Computed values

According to DFT (r2SCAN), a substitutional lead impurity at the titanium site (Pb_Ti) (site 2 of 2) in monoclinic N5 Ti4 Zr1 (space group No. 12) (1/12 substitution) has a unit-cell edge length a of 10.21 Å, a b-axis length of 3.102 Å, a c of 7.641 Å, an average nearest-neighbor distance at the 6-coordinate dopant site of 2.373 Å and a relative variation of the volume per atom of 4.750 %. According to DFT (PBE), a neutral missing nitrogen atom (v_N) (next to 6 Mo) in hexagonal Mo3 N4 W1 (space group No. 187) (calculated in a cell of 32 atoms) has an average DOS within approximately ±0.4 eV of the Fermi level of 0.413 states/eV per atom. At the DFT (LDA) level, a substitutional tin impurity at the indium site (Sn_In) (12-fold site) in tetragonal Ga2 In3 (space group No. 139) (1/15 substitution) (remark: doubtful: it includes the strain energy of another functional's geometry) shows an energy of substitution of 0.2 eV. According to DFT (LDA), a neutral I vacancy in 2H-PbI2 (space group P-3m1) (under -3% of biaxial strain in the (0001) plane, 27-atom cell) (remark: doubtful: the moment doesn't fit the electron count, so bands are partly filled on this k-mesh) has a net magnetic moment of the simulation cell (spin only) of 0.749 μ_B and a highest spin magnetic moment among all atomic sites of 0.049 μ_B. According to PBE+D3, a neutral missing cadmium atom (v_Cd) in zincblende cadmium(II) selenide (32-atom supercell, Se-rich conditions) (remark: doubtful: it includes the strain energy of another functional's geometry) has a ΔEf of 2.4 eV. According to AM05, the (010) surface of In3AlGaP5 (space group Cm) (4.0 Å film) has an IP of 5.4 eV. According to TPSS, cubic H6 Na2 Pt1 (space group No. 225) has a theoretical bandgap energy of 3.9 eV. At the DFT (r2SCAN) level, a substitutional zirconium impurity at the protactinium site (Zr_Pa) in cubic Pa3 Sb4 (space group No. 220) (dopant: Zr, 16.7%) shows a unit-cell edge length a of 9.087 Å, an average nearest-neighbor distance at the 8-coordinate dopant site of 3.098 Å and a relative variation of the volume per atom of -1.864 %. At the DFT (PBEsol) level, a substitutional platinum impurity at the cobalt site (Pt_Co) (6-fold site) in cubic Co7 Ge6 Ti4 (space group No. 229) (1/14 substitution) (remark: doubtful) shows an average DOS within approximately ±0.4 eV of the Fermi level of 0.647 states/eV per atom. At the DFT (PBEsol) level, CaAl2Si2 (space group P-3m1) shows a volume of 21 Å³ per atom. In the lab, CaAl2Si2 (P-3m1) shows a volume of 21.11 Å³/atom (diffraction). According to PBE+D3(BJ), a nanosheet of trigonal In2 S1 Se1 (space group No. 164) (2-layer-thick film) has an IP of 5.8 eV. According to HSE06+D3(BJ), cubic Br3 Cl1 K4 (space group No. 221) has a theoretical widest DOS gap near the Fermi level EF of 5.690 eV and a theoretical gap between the highest occupied and lowest unoccupied levels of 5.690 eV. At the DFT (LDA) level, rhombohedral Ge1 Si4 Sn3 (space group No. 160) shows an average DOS within approximately ±0.4 eV of the Fermi level of 0.060 states/eV per atom. At the DFT (PBEsol) level, cubic strontium titanium trioxide (space group No. 221) shows a volume of 12 Å³ per atom. Experiment gives SrTiO3 (Pm-3m) a volume of 11.91 Å³/atom (diffraction). According to DFT (r2SCAN), orthorhombic As2 Ga3 In1 P2 (space group No. 42) has a volume of 23 Å³ per atom. At the DFT (r2SCAN) level, the (11-20) face of wurtzite zinc monosulfide (space group No. 186) (t_film = 5.8 Å) shows an EA of 3.2 eV. In experiments on ZnS (zincblende, F-43m), the electron affinity is 3.9 eV. At the HSE03 level, cubic barium metatitanate (space group No. 221) shows a theoretical bandgap energy of 3.0 eV. In the lab, it shows a band gap of 3.41 eV (thermal gap from high-temperature equilibrium conductivity (above 600 C), conductivity minimum vs PO2). According to DFT (PBE), the (11-20) face of rhombohedral Cl4 Cs1 K3 (space group No. 166) (t_film = 11.6 Å) has an EA of 1.4 eV. At the DFT (r2SCAN) level, the (11-20) surface of NiAs-type PtSn (space group P63/mmc) (4.1 Å film) shows a work function of 4.8 eV. According to DFT (PBEsol), monoclinic Al1 Ga1 Li2 O4 (space group No. 12) has a unit-cell edge length a of 9.682 Å, a b-axis length of 2.858 Å, a c of 4.964 Å, a ρ_calc of 4.283 g/cm^3, a mean NN distance of 1.976 Å and a β (conventional cell) of 99.75 °. According to DFT (PBEsol), tetragonal Ba1 O6 Sn1 Sr1 Zr1 (space group No. 139) (remark: doubtful: the cell and its end members may not have kept one structure) has an E_mix (ref. Ba2ZrSnO6 and Sr2ZrSnO6, both P4/mmm) of 1.854 meV per atom. At the DFT (PBE) level, MgCd2Zn3O6 (space group P3m1) shows a unit-cell edge length a of 3.384 Å and a c of 16.72 Å. According to PET-OMat-S (machine-learned potential), the (1 0 0) face of tetragonal Ga2 Zr3 (space group No. 127) (t_film = 7.4 Å) has a surface energy γ of 1.9 J/m2. According to PBE+D3(BJ), a neutral antimony interstitial (Sb_i) in monoclinic Sb3 Sc1 Se4 Te2 (space group No. 8) (calculated in a cell of 30 atoms) has a max. displacement of host atoms of 0.363 Å.